DFT results

OFR2 gives tetragonal Mo-Ag-Pt compound MoAgPt [I4mm, #107] a ΔE<sub>f</sub> of 0.02 eV per atom.
r2SCAN+SOC gives tetragonal ScZrSi<sub>2</sub>P<sub>2</sub> [P4mm, #99] (cell parameters taken from ScZrSi<sub>2</sub>As<sub>2</sub>) a calculated energy gap of 0.00 eV.
GFN1-xTB (tight binding) predicts that rhombohedral Pb<sub>4</sub>CdSe<sub>5</sub> (lead cadmium selenide) [R-3m, #166] (remark: without LO-TO splitting) has a highest Γ-point phonon frequency of 190 cm^-1.
DFT-LDA predicts that trigonal GeSiCSn [P3m1, #156] (15 GPa) has a mean density of states in a window of roughly ±0.2 eV centred on E<sub>F</sub> of 0.052 states/eV per atom.
HSE06 hybrid DFT predicts that hexagonal LuCuSi (lutetium copper silicide) [P6<sub>3</sub>mc, #186] has a bulk modulus of 98 GPa.
HSE06 hybrid DFT predicts that VFe4AlSi2 [R-3m] (-2.25% biaxial strain in the (10-10) plane) has a lowest zone-centre optic mode frequency (negative when imaginary) of 231.7 cm^-1.
DFT (PBEsol) predicts that monoclinic AlScInN<sub>3</sub> (aluminum scandium indium nitride) [P2/m, #10] has a directionally averaged hole effective mass (harmonic mean) of 0.435 m_e, a Voigt–Reuss–Hill shear modulus of 132.5 GPa, a VRH Young's modulus of 328.1 GPa, a ν<sub>H</sub> of 0.238 and a polycrystalline longitudinal sound velocity of 8.097 km/s.
HSE06 hybrid DFT predicts that MgCd2Zn4O7 [Cm] has a min. O–1NN distance of 2.067 Å and a longest O bond length in the first coordination shell of 2.328 Å.
DFT (PBEsol) gives cubic In<sub>4</sub>P<sub>3</sub>Te [Pm-3m, #221] a bulk modulus of 74 GPa.
DFT (PBEsol) gives T′-lanthanum cuprate (+2% equibiaxial strain in (001), other strain components zero) (remark: doubtful) a phonon-limited resistivity along the c axis at 300 K of 43980 μΩ cm.
AM05 gives Hf2Ir [I4/mmm] a mean density of states in a window of roughly ±0.2 eV centred on E<sub>F</sub> of 0.650 states/eV per atom and a ⟨v<sub>F</sub>⟩ of 4.043 10⁵ m/s.
r2SCAN meta-GGA gives trigonal GaB<sub>2</sub>P<sub>3</sub> [P3m1, #156] a lowest zone-centre optic mode frequency (negative when imaginary) of 114.9 cm^-1.
optPBE-vdW gives monoclinic Li<sub>2</sub>PbGeTeS<sub>2</sub>Se [Cm, #8] a V/N of 24.5 Å³/atom.
MACE-MPA-0 (machine-learned potential) gives cubic Zn<sub>4</sub>SiGeO<sub>8</sub> [F-43m, #216] a Voigt–Reuss–Hill shear modulus of 61.28 GPa, a VRH Young's modulus of 164.0 GPa, a highest Γ-point phonon frequency of the simulation cell of 744.5 cm^-1, a mixing enthalpy with respect to Fd-3m Zn<sub>2</sub>GeO<sub>4</sub> and Fd-3m Zn<sub>2</sub>SiO<sub>4</sub> of 1.464 meV per atom, a ν<sub>H</sub> of 0.338 and a polycrystalline longitudinal sound velocity of 6.728 km/s.
r2SCAN+rVV10 gives titanite-type CaGe2O5 [C2/c] a calculated energy gap of 3.54 eV.
DFT (PBEsol) gives tetragonal Ti-Ru-Ir-Al compound Ti<sub>2</sub>Ru<sub>3</sub>IrAl<sub>2</sub> [P4/mmm, #123] an intrinsic resistivity at 300 K of 8.0 μΩ cm.
DFT (PBEsol) gives hexagonal Li<sub>2</sub>AgAs (lithium silver arsenide) [P6<sub>3</sub>/mmc, #194] a C33 of 84.54 GPa, a C44 of 18.34 GPa, a ν<sub>H</sub> of 0.278, a polycrystalline longitudinal sound velocity of 4.195 km/s, a shear sound speed (polycrystalline) of 2.328 km/s and a θ<sub>D</sub> from the mean sound velocity of 302.6 K.
DFT (PBEsol) gives K2ScInO4 [P2/m] a ΔE<sub>f</sub> of -2.22 eV per atom.
r2SCAN meta-GGA gives chalcopyrite CdGeAs2 [I-42d] a crystallographic density D<sub>x</sub> of 5.504 g/cc, a mean distance to the closest neighbouring atom of 2.496 Å, an a-axis length of 5.981 Å, a unit-cell edge length c of 11.30 Å and a mean interatomic distance between germanium and its 4 nearest neighbouring atoms of 2.446 Å. When it is measured, the density is 5.6 g/cm³ (crystalline state) and a = 5.943, c = 11.216 Å (298 K, X-ray diffraction).
PET-MAD-S 1.6 (machine-learned potential) predicts that trigonal RaPbWO<sub>6</sub> (radium lead tungsten oxide) [P312, #149] has a bulk modulus of 77 GPa.
PET-OMAD-S+D3(BJ) (machine-learned potential) gives triclinic In<sub>2</sub>P<sub>2</sub>S<sub>2</sub>TeSe<sub>5</sub> [P1, #1] a Voigt–Reuss–Hill shear modulus of 13.68 GPa, a VRH Young's modulus of 35.36 GPa, a highest Γ-point phonon frequency of the simulation cell of 519.2 cm^-1, a mixing enthalpy with respect to P1 InPSSe<sub>3</sub> and P1 InPSTe<sub>3</sub> of 7.289 meV per atom, a ν<sub>H</sub> of 0.292 and a polycrystalline longitudinal sound velocity of 3.099 km/s.
DFT-LDA predicts that triclinic SnPbAuI<sub>7</sub> (tin lead gold iodide) [P1, #1] (remark: doubtful) has a m<sub>e</sub>* of 0.62 m_e.
r2SCAN meta-GGA gives Ag4RhCu [I422] a V/N of 16.6 Å³/atom.
DFT-LDA predicts that monoclinic Bi<sub>3</sub>SbO<sub>2</sub>Te<sub>4</sub> [Cm, #8] has a m<sub>e</sub>* of 0.18 m_e.
BEEF-vdW gives trigonal CsLiGeF<sub>6</sub> [P312, #149] (under biaxial strain of +1.5% in the (0001) plane) a V/N of 18.2 Å³/atom.
LDA (VWN) predicts that monoclinic YPb<sub>2</sub>BiO<sub>6</sub> (yttrium lead bismuth oxide) [C2/m, #12] has a calculated energy gap of 1.43 eV.
vdW-DF3-opt1 gives cubic ordered Cd<sub>0.75</sub>Zn<sub>0.25</sub>O [P-43m, #215] (under biaxial strain of +1% in the (110) plane) (remark: without LO-TO splitting) a highest Γ-point phonon frequency of 489 cm^-1.
MACE-MPA-0 (machine-learned potential) gives MgP4O8 [P-1] a ΔE<sub>f</sub> of -1.62 eV per atom.
DFT (PBEsol) gives tetragonal Ta-W-Ru compound Ta<sub>4</sub>WRu<sub>3</sub> [P4/mmm, #123] a V/N of 15.8 Å³/atom.
TASK gives rhombohedral ordered AlP<sub>0.5</sub>As<sub>0.5</sub> [R-3m, #166] a m<sub>e</sub>* of 0.23 m_e.
HISS predicts that γ'-molybdenum monocarbide (cell parameters taken from MoN) (remark: without LO-TO splitting) has a highest Γ-point phonon frequency of 784 cm^-1.
DFT (PBEsol) gives tetragonal ordered InSb<sub>0.5</sub>As<sub>0.5</sub> [I-42d, #122] a lowest zone-centre optic mode frequency (negative when imaginary) of 41.31 cm^-1, a lattice thermal conductivity (κ<sub>xx</sub> + κ<sub>yy</sub> + κ<sub>zz</sub>)/3 at 300 K of 10.68 W m⁻¹ K⁻¹, an in-plane (⊥ c) lattice thermal conductivity at 300 K of 10.62 W m⁻¹ K⁻¹, a lattice thermal conductivity κ<sub>L</sub> along c at 300 K of 10.78 W m⁻¹ K⁻¹ and a mean phonon thermal conductivity κ<sub>ph</sub> at 300 K, excluding phonon-isotope scattering of 10.70 W m⁻¹ K⁻¹.